Calculated properties

With vdW-DF2, we obtain for GaLi (No. 227) (-1% biaxial strain parallel to (001)) (remark: without LO-TO splitting) a highest zone-center phonon frequency of 296 cm-1.

With PET-OMAD-S (machine-learned potential), we obtain for cubic LuH2 (remark: without LO-TO splitting) a highest zone-center phonon frequency of 1192 cm-1. Measurements on it find a highest zone-centre phonon of 1200 cm⁻¹ (powder, Raman spectroscopy).